First-principles data

Calculations on inverse perovskite AlNSc₃ with LDA yield a density of states within about 0.2 eV of the Fermi energy of 0.441 states/eV per atom.

Calculations on BaAgZn2Ga (space group Imm2) (at 3 GPa) with HSEsol+SOC yield a density of states within about 0.2 eV of the Fermi energy of 0.345 states/eV per atom.

Calculations on hexagonal AlNiSc (space group P6̄2m) with LDA yield a density of states within about 0.2 eV of the Fermi energy of 0.810 states/eV per atom.

With HSE06, we obtain for rhombohedral O₂PrY (space group R3̄m) a density of states within about 0.2 eV of the Fermi energy of 0.156 states/eV per atom, a spin polarization near the Fermi level of -0.10 % and a largest atomic spin magnetic moment of 1.915 μ_B.

With PBEsol, we obtain for tetragonal GeMn₃ (space group I4/mmm) (remark: not the ground state) a density of states within about 0.2 eV of the Fermi energy of 0.748 states/eV per atom, a mean carrier speed at the Fermi energy of 2.629 10⁵ m/s, a spin polarization near the Fermi level of -9.73 % and a largest atomic spin magnetic moment of 1.768 μ_B. Experiment gives GeMn3 (I4/mmm) an ordered moment of 1.9 μB (D0_22, for Mn, 298 K, composition Mn3.4Ge, site II).

Calculations on tetragonal AgIn₄Ni (space group P4/mmm) with HSE06 yield a density of states within about 0.2 eV of the Fermi energy of 0.302 states/eV per atom.

Calculations on MoGeSi (space group Imm2) (on the lattice of TiGeSi) with TPSS yield a density of states within about 0.2 eV of the Fermi energy of 0.359 states/eV per atom and a mean carrier speed at the Fermi energy of 4.701 10⁵ m/s.

Calculations on hexagonal AlGe₃Sr₂ (space group P6̄m2) with HSE06 (remark: doubtful) yield a density of states within about 0.2 eV of the Fermi energy of 0.401 states/eV per atom.

With HSE12, we obtain for rhombohedral BGa₄P₄Sb (space group R3m) (pressure: 3 GPa) a density of states within about 0.2 eV of the Fermi energy of 0.027 states/eV per atom.

Calculations on TaRu (space group Pmmn) (on the lattice of MoRu) with vdW-DF2 yield a density of states within about 0.2 eV of the Fermi energy of 1.156 states/eV per atom and a mean carrier speed at the Fermi energy of 3.900 10⁵ m/s.

With HSE06, we obtain for TiMoPtAl5 (space group Pmm2) a density of states within about 0.2 eV of the Fermi energy of 0.432 states/eV per atom.

With HSE06, we obtain for tetragonal AgCLu₂Ru (space group P4/mmm) (with the lattice vectors of La₂RuAgC) a density of states within about 0.2 eV of the Fermi energy of 0.431 states/eV per atom.

With PBEsol, we obtain for orthorhombic In (space group Cmcm) a density of states within about 0.2 eV of the Fermi energy of 0.464 states/eV per atom, an orientationally averaged unscreened plasma frequency of 10.10 eV, a ρ0λ averaged over transport directions of 7.353 10⁻¹⁶ Ω m² and a relative energy E_rel (reference: I4/mmm structure) of 7.13 meV atom⁻¹. As measured, In (I4/mmm) has a plasma energy of 10.9 eV (unrestricted Drude plus two-Lorentz fit).

Calculations on tetragonal Hf₄RhZn (space group P4/mmm) (+3% biaxial strain in (001), no Poisson relaxation) with TM yield a density of states within about 0.2 eV of the Fermi energy of 0.627 states/eV per atom, a strain energy of 32.15 meV atom⁻¹ and a mean in-plane normal stress in the tension-positive convention of 8.868 GPa.

With r²SCAN, we obtain for Pt2CdB (space group P-3m1) (remark: doubtful: it relaxed to a cell whose proportions differ from the given one's by over 8%) a density of states within about 0.2 eV of the Fermi energy of 0.366 states/eV per atom, a mean carrier speed at the Fermi energy of 6.134 10⁵ m/s, a second-order elastic constant C11 of 134.1 GPa, a second-order elastic constant C12 of 150.3 GPa, a second-order elastic constant C13 of 151.3 GPa and a second-order elastic constant C33 of 219.5 GPa.

Calculations on orthorhombic CuO₂SSi (space group Pmc2₁) (pressure: 4 GPa) with PBEsol yield a density of states within about 0.2 eV of the Fermi energy of 0.286 states/eV per atom, a spin polarization near the Fermi level of -70.77 % and a largest atomic spin magnetic moment of 0.254 μ_B.

With LDA, we obtain for orthorhombic CdCu₂S₂Se₂V (space group Fmm2) a density of states within about 0.2 eV of the Fermi energy of 0.384 states/eV per atom, a spin polarization near the Fermi level of 96.57 % and a largest atomic spin magnetic moment of 1.007 μ_B.

Calculations on monoclinic MoRh (space group P2₁/m) with PBEsol (remark: doubtful: it relaxed to a cell whose proportions differ from the given one's by over 8%) yield a density of states within about 0.2 eV of the Fermi energy of 0.760 states/eV per atom, a mean carrier speed at the Fermi energy of 5.126 10⁵ m/s, an orientationally averaged unscreened plasma frequency of 6.937 eV and a ρ0λ averaged over transport directions of 6.386 10⁻¹⁶ Ω m².

Calculations on monoclinic PdSc₅ (space group C2/m) with PBEsol (remark: doubtful: the average over energy may be far from the value at the Fermi level itself, and can even change the other way) yield a density of states within about 0.2 eV of the Fermi energy of 1.279 states/eV per atom.

Calculations on Heusler Co₂ScSn (pressure: 15 GPa) with OFR2 yield a density of states within about 0.2 eV of the Fermi energy of 0.327 states/eV per atom, a mean carrier speed at the Fermi energy of 4.552 10⁵ m/s, a spin polarization near the Fermi level of 83.54 % and a largest atomic spin magnetic moment of 0.659 μ_B. Experimentally, Co2ScSn (Fm-3m) at ambient pressure has an ordered moment of 0.55 μB (for Co, magnetization at 5 K).

With optB88-vdW, we obtain for RuPt4 (space group R-3m) a density of states within about 0.2 eV of the Fermi energy of 1.470 states/eV per atom.

With rVV10, we obtain for rhombohedral S₆Sn₂V (space group R3̄) a density of states within about 0.2 eV of the Fermi energy of 0.466 states/eV per atom, a shear modulus (VRH average) of 20.49 GPa, a Young's modulus (Voigt–Reuss–Hill average) of 52.68 GPa, a second-order elastic constant C11 of 117.5 GPa, a second-order elastic constant C12 of 34.87 GPa and a second-order elastic constant C13 of 23.63 GPa.

With PBEsol, we obtain for Sc2RhPt (space group P4/mmm) a density of states within about 0.2 eV of the Fermi energy of 0.546 states/eV per atom, a mean carrier speed at the Fermi energy of 5.389 10⁵ m/s, a shear modulus (VRH average) of 39.43 GPa, a Young's modulus (Voigt–Reuss–Hill average) of 108.9 GPa, a second-order elastic constant C11 of 191.2 GPa and a second-order elastic constant C12 of 126.6 GPa.

With LDA (VWN), we obtain for hexagonal Ag₆AlMg (space group P6̄m2) a density of states within about 0.2 eV of the Fermi energy of 0.333 states/eV per atom.